Calculated properties

Calculations on antiperovskite Ca3BiN (space group Pm-3m, #221) with a calculation of effective masses (r2SCAN on HSE06's structure, without spin-orbit coupling) yield a depth of the highest opposite-spin valence state below the valence band maximum of 0.00 eV. Calculations on the niobium chromium silicide Nb4CrSi3 (space group I4/mcm, #140) with r²SCAN yield a K0 of 187 GPa. With Boltzmann equation in the hybrid HSE06, we obtain for the indium aluminum nitride In2AlN3 (space group Cmc21, #36) a coherence fraction κC/κL at 300 K (HSE06, BTE) of 0.16 %, a lattice thermal conductivity anisotropy ratio κ_max/κ_min at 300 K (BTE, HSE06) of 1.18, a lattice contribution to the thermal conductivity at 300 K, minimized over direction (Boltzmann equation, HSE06 hybrid functional) of 47.77 W/m·K, an average frequency-normalised phonon broadening at 300 K at the HSE06 level of 0.4 % and an orientation-averaged phonon thermal conductivity at 300 K calculated with the HSE06 hybrid functional of 52.81 W/m·K. Calculations on ZnAlON (space group Pmn21, #31) with DD-RSH-CAM with spin-orbit coupling yield a calculated electronic band gap of 4.69 eV. Calculations on Ca2Hf7O16 (space group R-3) with r2SCAN, quasi-harmonic to first order yield an average linear CTE at 300 K (r2SCAN) of 7.4 ppm/°C, a linear thermal expansivity α averaged from 300 K to 1000 K using the r2SCAN meta-GGA of 8.6 ppm/°C, a Grüneisen γ (300 K, r²SCAN) of 1.61 and a constant-volume thermal pressure coefficient at 300 K from the r2SCAN functional of 4.22 MPa/K. Calculations on Ho2O2S (holmium oxysulfide) (space group P-3m1, #164) with HSE06 (remark: 4f levels left out) yield a calculated min. direct gap of 4.33 eV and a calculated band gap in the presence of spin-orbit coupling of 4.05 eV. With HSE06, we obtain for BaCuSF (space group P4/nmm) a formation enthalpy of -2.24 eV/atom. With r²SCAN, we obtain for intermetallic ScRhGa3 (space group Pnma, #62) a magnetic moment per atom of 0.00 μB/atom. With r2SCAN+rVV10, we obtain for CaHf(AsO4)2 (space group C2/m, #12) a K0 of 65 GPa. With G₀W₀@r2SCAN, we obtain for the lanthanum niobium oxide LaNb2O6 (space group C2/m, #12) a G0W0/r2SCAN relative band narrowing at EF of -8 %, a r2SCAN+G0W0 occupied QP bandwidth of 0.95 eV and a G_0W_0(r²SCAN) QP spectral weight Z at the Fermi energy of 0.60. With r2SCAN+rVV10, we obtain for La3P2S (space group Immm, #71) a mean atomic volume of 26.8 A^3/atom. Calculations on BiIrS (space group P213) with AMSET without the carriers' screening of phonons (r2SCAN's bands fitted to HSE06's, with spin-orbit coupling) yield a p-type carrier mobility at 600 K computed with AMSET of 86 cm²/Vs, a maximum p-type power factor at 600 K from AMSET of 53.6 μW/(cm K²), a p-type Seebeck coefficient S (10¹⁹ cm⁻³, 600 K, AMSET) of 413 μV/K, a peak p-type ZT at 600 K with an assumed lattice thermal conductivity of 1.62, a hole mobility μh at 600 K along the second-highest-mobility axis (AMSET) of 86 cm²/Vs and a hole POP scattering rate at 600 K (undoped crystal) of 41.7 per ps. With r²SCAN, we obtain for SbTeCl (space group P3m1, #156) a K0 of 18 GPa. With r²SCAN, we obtain for intermetallic Sr2Pd2Sn (space group Fdd2, #43) a mean atomic volume of 25.9 A^3/atom. With r2SCAN+rVV10, we obtain for wurtzite lithium iodide a formation enthalpy of -1.36 eV/atom. As measured, LiI (NaCl type, Fm-3m) has a formation enthalpy of -1.4 eV/atom (298 K). Calculations on Ag2HgSiO4 (space group Fmm2, #42) with r2SCAN+rVV10 with independent particles and HSE06's gap yield a polarization-dependent absorption edge shift of 0.32 eV, an independent-particle electronic dielectric constant of 4.48, a photovoltaic efficiency limit for an absorber thickness of 500 nm of 20.5 % and an α(589 nm) of 3.69 per μm. Calculations on intermetallic Fe4Co5 (space group I4/mmm, #139) with r²SCAN yield a spectral bandwidth of optical hyperbolicity of 0.00 eV, a chroma C* of 3, a CIE 1976 lightness (L*) of 76, a redness (a*) of 2, a b* of 1 and a plasma energy (minimum over polarisation directions) of 6.85 eV. Calculations on Cd4Se3S (space group Pmn21, #31) with r2SCAN+rVV10 yield a κL along the highest-κ direction at 300 K (r2SCAN, BTE) of 4.96 W/m·K. With HSE06 with spin-orbit coupling, we obtain for the cesium tin oxide Cs2SnO2 (space group P-1, #2) an n-side electron DOS mass of 0.90 m_0 and a calculated Eg^dir − Eg of 0.00 eV. Calculations on the rubidium sodium zinc oxide RbNaZn3O4 (space group Cm, #8) with ensemble Monte Carlo (on r2SCAN's valleys corrected by HSE06) yield a peak electron drift velocity at 600 K of 1.637 10⁷ cm/s, a field strength at which the electron drift velocity rises to 90% of its maximum (T = 600 K) of 340 kV/cm, an electron mobility parallel to the electric field at 600 K (Monte Carlo) of 50 cm²/Vs, an electric field at peak electron drift velocity at 600 K of 460 kV/cm, an average energy per electron at 600 K in an electric field of 100 kV/cm of 0.090 eV and a mean electron velocity over the first 50 nm of travel (E = 100 kV/cm, T = 600 K) of 0.46 10⁷ cm/s. With r2SCAN, with independent particles, we obtain for intermetallic ScCoSn (space group Pnma, #62) a film extinction coefficient at 365 nm of 2.23 and a 365 nm refractive index (RI) of the film of 2.77. With HSE06, we obtain for the cadmium aluminum bismuth telluride CdAlBiTe (space group R3m, #160) a lattice thermal conductivity (LTC) along the highest-LTC direction, HSE06-BTE, 300 K of 7.61 W/m·K. With r²SCAN, we obtain for CaCd2Sb2 (space group P-3m1) a mean atomic volume of 28.9 A^3/atom. Experimentally, CaCd2Sb2 (P-3m1) has a volume of 28.44 Å³/atom (diffraction). With r2SCAN+rVV10, we obtain for CuAlSiSe4 (space group I-4) a r2SCAN-BTE κl ∥ a at 300 K of 5.91 W/m·K, a b-axis lattice thermal conductivity at 300 K from the Boltzmann transport equation with r2SCAN of 5.91 W/m·K, a c-axis phonon thermal conductivity κph at T = 300 K (Boltzmann transport equation, r²SCAN meta-GGA) of 8.07 W/m·K, a r2SCAN BTE mean free path Λ50 at 50% thermal conductivity accumulation at 300 K of 112.6 nm, a lattice contribution to the thermal conductivity at 300 K (directional average, single isotope per element, r2SCAN + BTE) of 6.75 W/m·K and a 4ph scattering rate Γ_4ph normalised by the total rate for heat-carrying modes at 300 K (BTE with r2SCAN force constants) of 8.9 %. With Meep, on r2SCAN, we obtain for the scandium magnesium nitride Sc6Mg2N (space group Fm-3m, #225) a dense-line contrast of the mask of 94.1 % and a mask-induced best-focus difference between two pitches of 11.1 nm. Calculations on T2-phase Nb5GeB2 with r²SCAN yield a calculated density of 8.04 g/cm³, an energy relative to competing phases of -37 meV atom⁻¹, an atomisation energy per atom of 6.73 eV/atom and a DOS(EF) of 0.37 per eV per atom. Calculations on BaSe3 (space group P-421m) with at 0 K, r2SCAN yield a largest clamped electro-optic coefficient of 1.09 pm/V, a max. n³r^S/ε (ε parallel to the field) of 1.62 pm/V and a clamped Pockels figure of merit n³r maximised over direction of 20.3 pm/V. Calculations on CrUO4 (space group Pbcn) with r2SCAN+U yield a K0 of 194 GPa. With PBEsol, we obtain for the nickel zirconium nitride NiZr2N2 (space group I4/mmm, #139) a modulus of rigidity of 139 GPa and a Young's modulus of 351 GPa. With r²SCAN, we obtain for Ba5Bi2O2 (space group P4/mmm) a magnetic moment per atom of 0.00 μB/atom. Calculations on the magnesium beryllium selenide MgBeSe2 (space group I-42d, #122) with HSE06 yield a calculated electronic band gap of 3.62 eV. With r²SCAN, we obtain for SbP3O9 (space group Cc, #9) a mean atomic volume of 14.9 A^3/atom.